Calculated properties

Within DFT (r2SCAN), tetragonal rubidium nickel oxide (Rb$_3$NiO$_4$) in I$\bar{4}$2m, tetragonal is found to have a V/N of 20.3 Å3/atom.
monoclinic chromium vanadium oxide (CrV$_4$O$_5$) in C2/m, monoclinic was studied in r2SCAN+U, where its net spin moment equals 0.00 μB/atom.
Experiment gives Cu3AsS4 (Pmn21) a volume of 18.27 Å³/atom (diffraction). Experiment gives Cu3AsS4 (enargite, Pmn21) a formation enthalpy of -179 kJ/mol, or -0.2319 eV/atom (298.15 K). luzonite Cu$_3$AsS$_4$ (compare: mixture) was studied in DFT (PBEsol), where its V$_{PBEsol}$ equals 17.79 Å3/atom and its PBEsol formation energy equals -0.240 eV atom⁻¹.
tetragonal Fe-Ir-Ga compound Fe$_3$Ir$_3$Ga$_2$ in I$\bar{4}$2d, tetragonal was studied in DFT (r2SCAN), where its maximum local moment m$_{max}$ equals 3.18 μ_B, its μ$_{0M}$ equals 1.06 T, its abs(P(E$_F$)) equals 29 % and its energy gain of the FM state over the most stable alternative spin configuration equals 183 meV per magnetic atom.
orthorhombic sodium manganese bromide (Na$_2$MnBr$_4$) in Cmmm, orthorhombic was studied in r2SCAN+U+rVV10, where its enthalpy of formation equals -1.56 eV atom⁻¹.
Within hybrid DFT (HSE06), orthorhombic sodium lutetium niobium oxide (NaLu$_2$NbO$_6$) in Pnnm, orthorhombic is found to have an enthalpy of formation of -3.10 eV atom⁻¹.
When Al2Zr (P63/mmc) is measured, the formation enthalpy is -168.9 kJ/mol (C14 Laves, MgZn2 type (hP12), 298 K, solution calorimetry in liquid Al). Within DFT (PBE), C14 Al$_2$Zr in P6$_3$/mmc, hexagonal is found to have an enthalpy of formation of -0.54 eV atom⁻¹.
Experiment gives VSrHO2 (P4/mmm) a Néel temperature of 378 K. tetragonal VSrHO$_2$ in P4/mmm, tetragonal was studied in r2SCAN linear response, Monte Carlo, where its Néel temperature from linear-response theory equals 462 K.
Within DFT (r2SCAN), monoclinic Cr$_5$NaTe$_6$Se$_2$ in C2/m, monoclinic is found to have a net spin moment of 1.07 μB/atom.
monoclinic PdVO$_7$S in P2$_1$, monoclinic was studied in r2SCAN+rVV10, where its maximum local moment m$_{max}$ equals 0.55 μ_B, its μ$_{0M}$ equals 0.00 T and its energy gain of the FM state over the most stable alternative spin configuration equals -8 meV per magnetic atom.
orthorhombic Mn-Ni-Pd compound Mn$_4$Ni$_3$Pd$_5$ in Pmmm, orthorhombic was studied in DFT (PBE), where its net spin moment equals 0.80 μB/atom.
The (001) facet of orthorhombic yttrium molybdenum carbide (YMoC$_2$) in Pnma, orthorhombic was studied in DFT (r2SCAN), where its work function equals 4.43 eV.
hexagonal zirconium iron nickel silicide (Zr$_2$FeNiSi$_2$) in P$\bar{6}$2m, hexagonal was studied in DFT (r2SCAN), where its incompressibility equals 157 GPa.
K2Ca2CuO2(CO3)2 in Cmce was studied in DFT (r2SCAN), where its enthalpy of formation equals -2.12 eV atom⁻¹.
monoclinic potassium cobalt palladium fluoride (K$_2$CoPdF$_6$) in P2$_1$/c, monoclinic was studied in r2SCAN+U, where its net spin moment equals 0.10 μB/atom.
tetragonal calcium iron nitride (CaFeN$_2$) in I$\bar{4}$2d, tetragonal was studied in DFT (r2SCAN), where its mass density equals 4.16 g/cm3, its atomization energy per atom equals 4.63 eV atom⁻¹ and its Fermi-level density of states equals 0.307 per eV per atom.
Within r2SCAN+rVV10, trigonal palladium zirconium oxide (Pd$_2$ZrO$_6$) in P$\bar{3}$1m, trigonal is found to have a calculated minimum direct band gap of 1.54 eV.
Cs2VO2(AsO4) in Pmc21 was studied in DFT (r2SCAN), where its enthalpy of formation equals -2.11 eV atom⁻¹.
Within DFT (r2SCAN), rhombohedral iron cobalt germanide (FeCo$_9$Ge$_{20}$) in R$\bar{3}$m, rhombohedral is found to have a V/N of 14.8 Å3/atom.
tetragonal potassium sodium chromium oxide (KNa$_2$CrO$_4$) in I$\bar{4}$2m, tetragonal was studied in r2SCAN+U, where its mass density equals 2.83 g/cm3 and its energy relative to competing phases equals 2 meV/atom.
Within r2SCAN+rVV10, cubic thallium titanium fluoride (Tl$_2$TiF$_6$) in Fm$\bar{3}$m, cubic is found to have a net spin moment of 0.00 μB/atom.
orthorhombic cesium gold oxide (CsAuO) in Cmcm, orthorhombic was studied in hybrid DFT (HSE06), where its calculated electronic band gap equals 2.37 eV.
WCl3 in R-3 was studied in r2SCAN+U+rVV10, where its net spin moment equals 0.00 μB/atom.
Measurements on KSbO3 (R-3) find a volume of 15.11 Å³/atom (diffraction). ilmenite-type KSbO$_3$ was studied in DFT (r2SCAN), where its V/N equals 15.4 Å3/atom.